Computed values

Within DFT-r2SCAN, copper chromium telluride (CuCrTe2) (R-3m) is found to have an electronic DOS in a window of about ±0.2 eV centered on the Fermi energy of 0.084 states/eV per atom, an electron spin polarization in an energy window around EF of 88.07 %, a VRH shear modulus G of 13.26 GPa, a VRH Young's modulus of 36.55 GPa, an elastic modulus C11 of 67.34 GPa and an elastic modulus C12 of 22.89 GPa. ZrSnSe4 (Imm2) was studied in DFT-HSE06, where its computed minimum direct energy gap equals 1.309 eV. Measurements on Pt3V (I4/mmm) find a saturation moment per atom of 0.025 μB (4.2 K, high-field magnetization to 150 kOe). D022 Pt3V (I4/mmm) was studied in WC, where its net spin moment equals 0.12 μ_B/atom. Ga2STe2 (C2/m) (shear strain of +2.4% between the [001] and [010] directions) was studied in HSE06+D3(BJ), where its computed minimum direct energy gap equals 1.647 eV. indium gallium arsenide (InGa6As7) (R3) (same cell size and shape as InGa6P7) was studied in HISS, where its conduction-band effective mass equals 0.33 m_0. Within HSE06+D3(BJ), C18H14O2S2 (P-1) is found to have a computed minimum direct energy gap of 1.630 eV. Within DFT-HSE06, PbTe (Pm-3m) (at 3 GPa) is found to have an electronic DOS in a window of about ±0.2 eV centered on the Fermi energy of 0.458 states/eV per atom and a mean carrier speed at the Fermi energy of 7.304 10⁵ m/s. BiP4Sb3Se4 (P1) was studied in rVV10, where its V/N equals 29.0 Å³ per atom.